Simulation summary

gallite (CuGaS2), (110) facet, thickness t = 5.7 Å
functional: PET-MAD-S 1.6 (machine-learned potential)
surface energy: 0.55 J m-2

In3GaPSb3 (Pmm2), neutral vacant Sb site (site 2 of 3), 32-atom supercell, elemental reference states
functional: DFT (PBEsol)
remark: doubtful: it includes the strain energy of another functional's geometry
formation energy E_f: 2.22 eV

CdHgTe2 (R3m), (11-20) surface, 4.7 Å film
functional: hybrid DFT (HSE06)
calculated E_g (direct): 2.284 eV

SnGe (P3m1), In atom occupying a Sn lattice site (next to 4 Sn), substitution level 1/12
functional: DFT (PBEsol)
lattice constant a: 4.287 Å
unit cell dimension c: 10.74 Å
doped-site bond distance d_avg, averaged over the 4 nearest neighbours: 2.745 Å
volumetric strain based on volume per atom: -0.674 %

6H-SiC (P6_3mc), P atom occupying a C lattice site (site 1 of 3), substitution level 1/24
functional: PBE0
calculated largest eigenvalue gap in the neighborhood of the Fermi level: 2.014 eV
calculated occupied-unoccupied gap: 0.000 eV
measured: undoped SiC (6H, P63mc): band gap 2.86 eV (298 K, indirect)

CsRbClI (R3m), (11-20) facet, thickness t = 10.2 Å
functional: hybrid DFT (HSE06)
calculated E_g (direct): 4.465 eV

MgCdZnS3 (P3m1)
functional: DFT (PBEsol)
lattice constant a: 3.960 Å
unit cell dimension c: 9.789 Å

chalcopyrite MgSiP2 (I-42d)
functional: r²SCAN+rVV10
G_H: 36.88 GPa
modulus of elasticity (Hill average): 95.94 GPa
elastic modulus C11: 130.7 GPa
elastic modulus C12: 55.42 GPa
elastic modulus C13: 67.93 GPa
elastic modulus C33: 87.93 GPa

HfNi5 (F-43m), Pt atom occupying a Ni lattice site (6-fold site), substitution level 1/20
functional: BLYP
remark: doubtful: it includes the strain energy of another functional's geometry
substitution energy: -0.37 eV

rock-salt ScN, (001) facet, thickness t = 8.9 Å
functional: DFT-LDA
DOS within ~0.2 eV of E_F: 0.017 states/eV per atom

WMoSi4 (P2_1/m), neutral vacant W site, cell size N_atoms = 24
functional: DFT (r2SCAN)
average outward relaxation of the first-neighbor shell around the defect: -0.052 Å
maximum atomic displacement in the host lattice: 0.073 Å

ZrTiO4 (I-4m2), (100) surface, 7.8 Å film
functional: hybrid DFT (HSE06)
calculated energy band gap: 4.64 eV
measured: bulk ZrTiO4 (alloy, Pbcn): band gap 3.65 eV (diffuse reflectance at room temperature)

Mg3MnTe4 (P-4m2), Sb atom occupying a Mn lattice site, substitution level 1/4
functional: r²SCAN0
calculated occupied-unoccupied gap: 1.808 eV
net magnetic moment of the simulation cell (spin only): 4 μ_B
maximum local spin moment: 4.515 μ_B

WMoS2O2 (Cmmm)
functional: DFT (PBEsol)
average volume per atom: 14.1 Å³/atom

BeHgZnTe3 (Cm), (010) facet, thickness t = 4.3 Å
functional: DFT (r2SCAN)
mean nearest-neighbour (NN) spacing: 2.474 Å
film thickness (nucleus to nucleus): 2.593 Å
shortest interatomic contact: 2.355 Å

Lu2S3 (R-3c), (0001) facet, thickness t = 12.0 Å
functional: DFT (PBE)
conduction band minimum below the vacuum level: 4.90 eV